DFT results

[GW (G₀W₀@PBE)] Rh2O3(III)-type In2O3: calculated minimum direct band gap = 1.962 eV [measured: In2O3 (Ia-3): band gap = 2.6 eV]
[DFT-PBEsol] NiPdFe in I4mm, tetragonal: net spin moment = 1.24 μB/atom
[PET-OMat-S+D3(BJ) (machine-learned potential)] KGeBiI6 in P312, trigonal: volume per atom = 43.0 Å³/atom
[DFT-r2SCAN] PbTa2O6 in P4/mmm (remark: doubtful): electron effective mass m* = 0.47 m0
[HSE12s] Cu4W3NbTi4 in P-1, triclinic, at 2.5 GPa: calculated energy band gap = 0.00 eV
[CAM-B3LYP] NiMgO2 in Pmmm, orthorhombic: maximum site-projected spin moment = 1.649 Bohr magnetons
[DFT-HSE06] MnCaF6 in P312, trigonal: E_form = -3.07 eV per atom
[PET-OMat-S (machine-learned potential)] Al5InP3Sb3 in P3m1, trigonal, +1.6% biaxial strain in the (0001) plane: volume per atom = 26.7 Å³/atom
[evGW@r2SCAN] MgGeAs2 in I-42d: calculated minimum direct band gap = 1.891 eV
[DFT-r2SCAN] NiFeCaSi2 in I-4m2, tetragonal, -2% biaxial strain in the (001) plane: volume per atom = 14.6 Å³/atom
[rSCAN] Ga2PdPtTi2 in P-6m2, hexagonal (remark: doubtful: it includes the strain energy of another functional's geometry): E_form = -0.79 eV per atom
[WC] Pt2CoMo in Pmm2, orthorhombic, spins parallel: average DOS within approximately ±0.4 eV of the Fermi level = 0.989 states/eV per atom, spin polarization near the Fermi level = -21.66 %, maximum site-projected spin moment = 1.683 Bohr magnetons
[DFT-PBEsol] Pb3NiBa in I4mm, tetragonal (remark: without LO-TO splitting): highest optical phonon frequency at Γ = 181 cm^-1
[DFT-r2SCAN] Ru3PuB2 in P6/mmm, hexagonal (remark: doubtful): elastic stiffness c44 = 104.0 GPa, Hill-averaged Poisson ratio = 0.304, aggregate compressional wave velocity V_P = 5.552 km s⁻¹, transverse acoustic velocity v_T in polycrystalline form = 2.948 km s⁻¹, Debye temperature from elastic constants = 416.4 K
[MS-B86bl] IrLaSbO6 in P312, trigonal: net spin moment = 0.11 μB/atom
[DFT-HSE06] SnGe2SiS8 in P-4: calculated energy band gap = 3.48 eV
[DFT-HSE06] BiSnCsBr6 in P312, trigonal: electron effective mass m* = 0.67 m0
[DFT-HSE06] B2 InPd: volume per atom = 17.5 Å³/atom
[DFT (LDA)] BiSeI in P21/m: electron effective mass m* = 0.19 m0
[DFT-r2SCAN] Al2Sc in P6/mmm, hexagonal: volume per atom = 18.3 Å³/atom
[DFT-r2SCAN] NbK2Cl2Br4 in C2/m, monoclinic, at 1 GPa: lattice parameter a = 12.01 Å, unit cell dimension b = 7.308 Å, c-axis length = 7.439 Å, theoretical density = 3.618 g/cm^3, ⟨d_NN⟩ = 2.649 Å, d_min(K–first shell) = 3.192 Å
[DFT-HSE06] AlRu12Si3 in P4/mmm, tetragonal: calculated energy band gap = 0.00 eV
[DFT-PBEsol] SnMgP2O8 in C2/m, monoclinic, +1% biaxial strain in the (010) plane: volume per atom = 11.6 Å³/atom
[DFT-r2SCAN] chalcopyrite GaCuS2 in I-42d, tetragonal, -1.2% biaxial strain in the (110) plane: calculated energy band gap = 1.33 eV [measured: unstrained GaCuS2 (chalcopyrite, I-42d): band gap = 2.43 eV]
[DFT-HSE06] In3GaAl3P7 in R3m: volume per atom = 22.6 Å³/atom
[DFT-HSE06] AlBiZnSeTe3 in P1, triclinic: calculated minimum direct band gap = 1.453 eV
[DFT-r2SCAN] Sn4GeTe5 in I4/mmm, tetragonal, -1.5% uniaxial strain along [001]: lattice parameter a = 4.459 Å, c-axis length = 31.01 Å, theoretical density = 6.386 g/cm^3, ⟨d_NN⟩ = 3.062 Å, d_min(Te–first shell) = 2.986 Å, longest Te bond length in the first coordination shell = 3.185 Å
[BEEF-vdW] Mn23Si6 in Fm-3m, cubic, at 1.5 GPa (remark: doubtful): net spin moment = 0.81 μB/atom
[DFT-PBEsol] Ni5Mn in C2/m, monoclinic: net spin moment = 0.95 μB/atom
[PBEsol+D3(BJ)] C28H26Si2 in P-1, triclinic (remark: doubtful): hole conductivity effective mass (directional harmonic mean) = 4.780 m0
[OFR2] NiGe in P213, +1% uniaxial strain along [111] (remark: doubtful: the average over energy may be far from the value at the Fermi level itself, and can even change the other way): average DOS within approximately ±0.2 eV of the Fermi level = 0.415 states/eV per atom
[DFT-r2SCAN] CuCo2Hf4 in R-3m, rhombohedral, +2.4% uniaxial strain along [0001]: volume per atom = 17.4 Å³/atom